LaPt2B (P6222)
functional: r2SCAN
rms displacement along one axis at 298 K (La): 0.083 Å
rms displacement along one axis at 298 K (Pt): 0.089 Å
rms displacement along one axis at 298 K (B): 0.092 Å

interface of In0.125Ga0.875N with In0.375Al0.625N on a (0001) GaN substrate
functional: HSE06 with spin–orbit coupling
remark: the electron barrier from the first layer into the second missed its lab check
electron barrier from the first layer into the second: -0.092 eV

CaCu5-type LaNi5, neutral vacancy on the La sublattice, La-rich growth conditions
functional: r2SCAN
remark: ends as Ni on La's site, 4.9 Å from a vacancy of Ni
change of net moment: 3.5 μB

Sr2BiAlS5 (Cmc21)
functional: r2SCAN
rms displacement along one axis at 298 K (Sr): 0.110 Å
rms displacement along one axis at 298 K (Bi): 0.099 Å
rms displacement along one axis at 298 K (Al): 0.095 Å
rms displacement along one axis at 298 K (S): 0.103 Å

PuZr2F11 (Ibam)
functional: r2SCAN
computed least direct gap: 0.84 eV

15R-SiC, conduction electrons
functional: r²SCAN with spin–orbit coupling
Seebeck coefficient at 900 K (doping 1e+20 per cm³): -226 μV/K

Ba4MgSi2N6 (Fddd), Nd-on-Ba substitution, 16g position, fractional coordinates 0.12, 0.12, 0.29, growth environment where the defect forms most readily
functional: r²SCAN with HSE06 band edges
remark: further charges may be stable
formation energy with Fermi level in mid gap: 0.04 eV

La3CuGe3 (Imm2)
functional: r2SCAN
mean Bader charge (La): 1.34 e
mean Bader charge (Cu): -0.55 e
mean Bader charge (Ge): -1.16 e

FeCoRuSi (F-43m)
functional: r2SCAN
universal anisotropy index: 0.86

La2Cu3AuGe4 (P-4m2), 197Au Mössbauer effect
functional: r2SCAN
quadrupole splitting (Au): -0.64 mm/s
field gradient Vzz (Au): -6.04 ×10²¹ V/m²
field gradient's asymmetry (Au): 0.00

vertical Bi2Te2Se/WS2 heterostructure of monolayers
functional: HSE06 with a spin-orbit shift
computed lower sheet's gap: 2.044 eV
computed upper sheet's gap: 0.506 eV

Ag8Te3Se (P1), holes
functional: r²SCAN with spin–orbit coupling
remark: The undoped crystal's own electrons and holes change the coefficient by 10 μV/K or more up to 10¹⁹ per cm³ at 600 K and up to 10²⁰ at 900 K, and the second set's often at heavier doping and lower temperature too. Those values, of which some even have their sign reversed, hang on the gap, and on giving electrons and holes the same relaxation time. r2SCAN usually makes a gap too narrow. HSE06 gives these bands a gap of 0.56 eV
Seebeck coefficient at 300 K (doping 1e+21 per cm³): 39 μV/K

ScAu2Sn (Cmcm), 197Au Mössbauer spectrum
functional: r2SCAN
quadrupole splitting (Au): 1.37 mm/s
field gradient Vzz (Au): 12.5 ×10²¹ V/m²
field gradient's asymmetry (Au): 0.48

EuCu2SiS4 (I-42m)
functional: r²SCAN with spin–orbit coupling
orbital moments (spins along c, Eu): -0.019 μB
orbital moments (spins along [110], Eu): -0.027 μB

AgAu3InGa (P21/m)
functional: r2SCAN
field gradient's asymmetry (Ag): 0.00

Sr2P (R-3m)
functional: r²SCAN+rVV10
field gradient's asymmetry (Sr): 0.00
field gradient's asymmetry (P): 0.00

MgZn3O4 (Cm), H in an interstitial position, in the growth regime where the defect forms most readily
functional: r²SCAN with HSE06 band edges
formation energy with Fermi level in mid gap: 0.54 eV

La2NiMnO6 (P21/c)
functional: r2SCAN
Curie temperature: 192 K
mean field temperature: 315 K
Curie Weiss temperature: 282 K
magnon bandwidth: 170 meV
spin wave stiffness: 82 meV Å²
exchange stiffness: 1.4 pJ/m
expt.: Curie temperature 288 K (roughly, by SQUID magnetometry, on a single crystal); La2NiMnO6 (double perovskite): Curie-Weiss temperature 274 K (ceramic, Curie-Weiss fit)

ScIrGa4 (Cmcm)
functional: r2SCAN
field gradient Vzz (Ir): 14.1 ×10²¹ V/m²
field gradient's asymmetry (Ir): 0.38

Au2InGaO6 (C2/c), 197Au Mössbauer effect
functional: r2SCAN
quadrupole splitting (Au): 1.04 mm/s
field gradient Vzz (Au): 9.35 ×10²¹ V/m²
field gradient's asymmetry (Au): 0.52

LaAuZn3 (I4mm)
functional: r2SCAN
field gradient Vzz (Au): -6.80 ×10²¹ V/m²
field gradient's asymmetry (Au): 0.00

cubic ZnGa2O4(100) deposited on cubic AgCl(100)
functional: r²SCAN+rVV10
work of separation: 0.82 J/m²
interface dipole: -0.39 eV

CaMg2(PO4)2 (P-3), 300 K
functional: r2SCAN
frequency below which heat is carried (50%): 75 cm-1
frequency below which heat is carried (90%): 227 cm-1

Sb2Te3 (C2/m)
functional: r²SCAN+rVV10
energy above hull: 41 meV/atom